Task: estimate the DD-r²SCANH result for the point defect Si(Mg) in wolframite-type magnesium molybdate (space group P2/c, no. 13) (Si doping level: 12.5%) (remark: doubtful).
Answer: calculated widest gap near the Fermi level 2.418 eV
Measurements on undoped MgMoO4 (C2/m) find a band gap of 4.97 eV (single crystal, optical absorption edge).

Q: What does WC give for B3 beryllium sulfide?
A: The calculated widest gap near the Fermi level is 2.920 eV and the calculated gap between filled and empty levels is 2.920 eV.
When it is measured, the band gap is 5.5 eV.

Q: What does HSE06 hybrid DFT give for rhombohedral AlGaSe3 (space group R3c, no. 161)?
A: The calculated widest gap near the Fermi level is 0.965 eV and the calculated gap between filled and empty levels is 0.965 eV.

Q: What does DD-RSH-CAM give for pyrite-type SnO2 (space group Pa-3)?
A: The calculated widest gap near the Fermi level is 3.597 eV and the calculated gap between filled and empty levels is 3.597 eV.
When SnO2 (tetragonal, P42/mnm) is measured, the band gap is 3.6 eV.

Q: What does r2SCAN meta-GGA give for the point defect V(Fr)⁰ (next to 4 F and 2 H) in tetragonal Fr5HF4 (space group I4/m, no. 87) (30 atoms per supercell)?
A: The calculated widest gap near the Fermi level is 3.292 eV and the calculated gap between filled and empty levels is 0.243 eV.

Q: What does AM05+U give for orthorhombic ordered CuIn0.5Al0.5O2 (space group Pmma, no. 51)?
A: The calculated widest gap near the Fermi level is 1.307 eV and the calculated gap between filled and empty levels is 1.307 eV.

Task: estimate the HSE06 hybrid DFT result for Sr3NiIrO6 (space group R-3c).
Answer: calculated widest gap near the Fermi level 1.430 eV, calculated gap between filled and empty levels 1.410 eV and largest spin moment on one atom 1.736 μB
As measured, it has an ordered moment of 1.5 μB (rhombohedral chain structure (K4CdCl6-type), for Ni, 2 K, neutron powder diffraction).

Task: estimate the HSE06 hybrid DFT result for the point defect As(Ge) in monoclinic Ge2N2O (space group Cm, no. 8) (substitution level 1/12).
Answer: calculated widest gap near the Fermi level 1.942 eV, calculated gap between filled and empty levels 1.505 eV, net spin moment of the cell 1 μB and largest spin moment on one atom 0.229 μB

Task: estimate the r²SCAN+rVV10 result for the point defect Mo(Si) in wurtzite-derived zinc silicon nitride (substitution level 1/8) (remark: doubtful).
Answer: calculated widest gap near the Fermi level 1.821 eV

Task: estimate the HSE06 hybrid DFT result for the point defect Ag(i)⁰ in cubic AlCr4AgS8 (space group F-43m, no. 216) (28 atoms per supercell) (remark: not the ground state; doubtful: the moment doesn't fit the electron count, so bands are partly filled on this k-mesh).
Answer: calculated widest gap near the Fermi level 1.040 eV, calculated gap between filled and empty levels 0.000 eV, net spin moment of the cell 24.75 μB and largest spin moment on one atom 3.248 μB

Q: What does HSE12 give for the point defect Cu(Mn) in a sheet of HMnCl3 (substitution level 1/6) (remark: not the ground state; doubtful)?
A: The calculated widest gap near the Fermi level is 2.762 eV, the calculated gap between filled and empty levels is 2.762 eV, the net spin moment of the cell is 24 μB and the largest spin moment on one atom is 4.600 μB.

Q: What does HSE06 hybrid DFT give for the point defect Sr(Y) (site 1 of 3) in monoclinic InSc2Y3N6 (space group C2, no. 5) (substitution level 1/9)?
A: The calculated widest gap near the Fermi level is 1.766 eV and the calculated gap between filled and empty levels is 0.000 eV.

Task: estimate the HSE06+D3(BJ) result for As substituting for Te in W2Se3Te (space group P2/m) (1 in 4) (remark: doubtful).
Answer: calculated widest gap near the Fermi level 0.955 eV, net spin moment of the cell 0.254 μB and largest spin moment on one atom 0.051 μB

Q: What does r2SCAN meta-GGA give for S substituting for I in K3OI (space group Pm-3m) (1 in 7)?
A: The calculated widest gap near the Fermi level is 2.059 eV and the calculated gap between filled and empty levels is 0.000 eV.

Q: What does DFT (PBEsol) give for the point defect V(Ga)⁰ in monoclinic GaIn2P2As (space group Cm, no. 8) (36 atoms per supercell)?
A: The calculated widest gap near the Fermi level is 0.398 eV and the calculated gap between filled and empty levels is 0.000 eV.

Q: What does HSE06 hybrid DFT give for the point defect Te(S) in trigonal CrRbS2O8 (space group P-3, no. 147) (substitution level 1/6)?
A: The calculated widest gap near the Fermi level is 4.319 eV, the calculated gap between filled and empty levels is 4.319 eV, the net spin moment of the cell is 9 μB and the largest spin moment on one atom is 2.578 μB.